Computed values

We ran PBE+D3(BJ) on cubic SrI₂ (space group Fm-3m, No. 225) and found that its volume is 41.7 Å3/atom. When SrI2 (Pbca) is measured, the volume is 41.45 Å³/atom (diffraction). When orthorhombic TaLaO₄ (space group Cmmm, No. 65) is calculated with optB88-vdW, the volume is 15.0 Å3/atom. In the lab, TaLaO4 (Cmc21) shows a volume of 13.72 Å³/atom (diffraction). We ran DFT (PBEsol) on tetragonal Zr₃HfO₈ (space group P-4m2, No. 115) ((001) plane strained biaxially by +1%) and found that its volume is 11.2 Å3/atom. When tetragonal Re₂MoO₉ (space group P4/mmm, No. 123) is calculated with DFT (PBEsol), the volume is 13.4 Å3/atom. When FeNi2Ge (space group P4/mmm) (+2% biaxial strain in the (001) plane) is calculated with SevenNet-0 (machine-learned potential) (remark: not the ground state), the volume is 11.9 Å3/atom. When rhombohedral IrMgP₂ (space group R3m, No. 160) is calculated with DFT (PBE), the volume is 21.0 Å3/atom. We ran PBE+D3(BJ) on monoclinic Al₈Se₅S₃ (space group Pm, No. 6) ((001) plane strained biaxially by +0.8%) and found that its volume is 23.7 Å3/atom. When rhombohedral GeTe ((10-10) plane strained biaxially by -0.8%) is calculated with DFT (PBEsol), the volume is 25.8 Å3/atom. As measured, unstrained GeTe (Fm-3m) has a volume of 27.27 Å³/atom (diffraction). When Zr2Nb3N5 (space group I4/mmm) is calculated with PET-OMat-S (machine-learned potential), the volume is 11.5 Å3/atom. When orthorhombic Co₅La (space group Cccm, No. 66) (-2.4% [010] uniaxial strain) is calculated with CHGNet 0.3.0 (machine-learned potential), the volume is 14.4 Å3/atom. In experiments on unstrained Co5La (P6/mmm), the volume is 14.96 Å³/atom (diffraction). We ran DFT (PBEsol) on rhombohedral Ge₂STe (space group R3m, No. 160) ((10-10) plane strained biaxially by +1.5%) and found that its volume is 22.9 Å3/atom. When monoclinic Ge₅Sn (space group P2/m, No. 10) ((001) plane strained biaxially by -1.2%) is calculated with SevenNet-l3i5 (machine-learned potential), the volume is 25.2 Å3/atom. When rhombohedral GaAuSTe (space group R3m, No. 160) is calculated with DFT (PBE), the volume is 26.8 Å3/atom. When monoclinic AlGaIn₂O₆ (space group Cm, No. 8) ((001) plane strained biaxially by +3%) is calculated with DFT (LDA), the volume is 11.8 Å3/atom. When γ-Si₃N₄ (space group Fd-3m, No. 227) is calculated with DFT (PBE), the volume is 8.5 Å3/atom. Experimentally, Si3N4 (P63/m) has a volume of 10.39 Å³/atom (150 K, diffraction). When hexagonal ZrMoSe₄ (space group P-6m2, No. 187) ((0001) plane strained biaxially by +1%) is calculated with DFT (LDA), the volume is 22.0 Å3/atom.